Simulation summary

Crystal & Space group & observed & Theory & Result \\
\hline
Y$_{4}$GaPTe$_{2}$ & #10 & - & r2SCAN+rVV10 & electronic density of states N(E$_{F}$) with SO coupling 0.23 per eV per atom \\
La$_{2}$Pt$_{6}$P$_{3}$ & #141 & - & r2SCAN & average QTAIM atomic volume of La 19.1 Å³; average QTAIM atomic volume of Pt 19.9 Å³; average QTAIM atomic volume of P 14.2 Å³ \\
trigonal Na$_{4}$Ti$_{5}$O$_{12}$ & - & - & r2SCAN shifted to the HSE06 gap & ordinary refractive index at 589 nm 2.22; c-axis refractive index at 589 nm 2.15 \\
gadolinium oxyselenide & #194 & Gd2O2Se (P-3m1): optical gap = 3.6 eV (roughly, at an unstated temperature, on a powder) & HSE06 & calculated lowest direct bandgap 3.12 eV \\